Computed values

Within a Pourbaix diagram (r²SCAN, with tabulated energies of ions and oxides), Ta3B2 (P4/mbm, #127) (pH: 7) is found to have a driving force to decompose in water at pH 7 and 1.23 V of 7.89 eV per atom, a share of its atoms other than O and H that dissolve or leave as gas at pH 7 and 1.23 V of 40 % and a volume of the solids with oxygen that it turns into at pH 7 and 1.23 V, over its own of 2.0.
Within a Pourbaix diagram (r²SCAN, with tabulated energies of ions and oxides), Al7Ta6 (R-3m, #166) (pH: 7) is found to have a driving force to decompose in water at pH 7 and 1.23 V of 8.76 eV per atom, a share of its atoms other than O and H that dissolve or leave as gas at pH 7 and 1.23 V of 0.00 % and a volume of the solids with oxygen that it turns into at pH 7 and 1.23 V, over its own of 2.0.
TiHfO4 (P21212, #18) (pH: 7) was studied in a Pourbaix diagram (r²SCAN, with tabulated energies of ions and oxides), where its driving force to decompose in water at pH 7 and 1.23 V equals 0.04 eV per atom, its share of its atoms other than O and H that dissolve or leave as gas at pH 7 and 1.23 V equals 0.00 % and its volume of the solids with oxygen that it turns into at pH 7 and 1.23 V, over its own equals 1.0.
Ba4NaB3N6 (Im-3m, #229) (pH: 7) was studied in a Pourbaix diagram (r²SCAN, with tabulated energies of ions and oxides), where its driving force to decompose in water at pH 7 and 1.23 V equals 3.23 eV per atom, its share of its atoms other than O and H that dissolve or leave as gas at pH 7 and 1.23 V equals 100 % and its volume of the solids with oxygen that it turns into at pH 7 and 1.23 V, over its own equals 0.0.
V3B2 (P4/mbm) (pH: 7) was studied in a Pourbaix diagram (r²SCAN, with tabulated energies of ions and oxides), where its driving force to decompose in water at pH 7 and 1.23 V equals 6.49 eV per atom, its share of its atoms other than O and H that dissolve or leave as gas at pH 7 and 1.23 V equals 100 % and its volume of the solids with oxygen that it turns into at pH 7 and 1.23 V, over its own equals 0.0.
Within a Pourbaix diagram (r²SCAN, with tabulated energies of ions and oxides), wolframite-type ScTaO4 (P2/c) (pH: 7) is found to have a driving force to decompose in water at pH 7 and 1.23 V of 0.00 eV per atom, a share of its atoms other than O and H that dissolve or leave as gas at pH 7 and 1.23 V of 0.00 % and a volume of the solids with oxygen that it turns into at pH 7 and 1.23 V, over its own of 0.0.
Within a Pourbaix diagram (r²SCAN, with tabulated energies of ions and oxides), BaSr23Zr4O32 (Cmmm) (pH: 7) is found to have a driving force to decompose in water at pH 7 and 1.23 V of 0.78 eV per atom, a share of its atoms other than O and H that dissolve or leave as gas at pH 7 and 1.23 V of 86 % and a volume of the solids with oxygen that it turns into at pH 7 and 1.23 V, over its own of 0.1.
SnCa6O8 (Fm-3m, #225) (pH: 7) was studied in a Pourbaix diagram (r²SCAN, with tabulated energies of ions and oxides), where its driving force to decompose in water at pH 7 and 1.23 V equals 0.56 eV per atom, its share of its atoms other than O and H that dissolve or leave as gas at pH 7 and 1.23 V equals 86 % and its volume of the solids with oxygen that it turns into at pH 7 and 1.23 V, over its own equals 0.2.
Within a Pourbaix diagram (r²SCAN, with tabulated energies of ions and oxides), Ga2Sr3O6 (I4/mmm, #139) (pH: 7) is found to have a driving force to decompose in water at pH 7 and 1.23 V of 0.47 eV per atom, a share of its atoms other than O and H that dissolve or leave as gas at pH 7 and 1.23 V of 60 % and a volume of the solids with oxygen that it turns into at pH 7 and 1.23 V, over its own of 0.4.
orthorhombic ScLaO3 (Pnma, #62) (pH: 7) was studied in a Pourbaix diagram (r²SCAN, with tabulated energies of ions and oxides), where its driving force to decompose in water at pH 7 and 1.23 V equals 0.15 eV per atom, its share of its atoms other than O and H that dissolve or leave as gas at pH 7 and 1.23 V equals 50 % and its volume of the solids with oxygen that it turns into at pH 7 and 1.23 V, over its own equals 0.4.
Within a Pourbaix diagram, BaCu (P63/mmc) (pH: 7) is found to have a driving force to decompose in water at pH 7 and 1.23 V of 4.47 eV per atom, a share of its atoms other than O and H that dissolve or leave as gas at pH 7 and 1.23 V of 50 % and a volume of the solids with oxygen that it turns into at pH 7 and 1.23 V, over its own of 0.3.
Al3Hf2 (Fdd2, #43) (pH: 7) was studied in a Pourbaix diagram (r²SCAN, with tabulated energies of ions and oxides), where its driving force to decompose in water at pH 7 and 1.23 V equals 8.98 eV per atom, its share of its atoms other than O and H that dissolve or leave as gas at pH 7 and 1.23 V equals 0.00 % and its volume of the solids with oxygen that it turns into at pH 7 and 1.23 V, over its own equals 2.3.